Computed values

## orthorhombic Li2NiSiO4 (No. 42)
PET-OMat-S (machine-learned potential) results
remark: doubtful
atomic volume: 10.4 Å3/atom

## orthorhombic Mo3ReS8 (No. 44), under biaxial strain of -2% in the (010) plane
rev-vdW-DF2 results
atomic volume: 17.2 Å3/atom

## rhombohedral RhPt (No. 166), under biaxial strain of -1.5% in the (10-10) plane
GGA-PBE results
atomic volume: 14.6 Å3/atom

## EuGe2-type CaSi2, under biaxial strain of -0.75% in the (11-20) plane
LDA results
atomic volume: 20.1 Å3/atom
experiment: unstrained CaSi2 (P-3m1): volume = 22.25 Å³/atom (diffraction)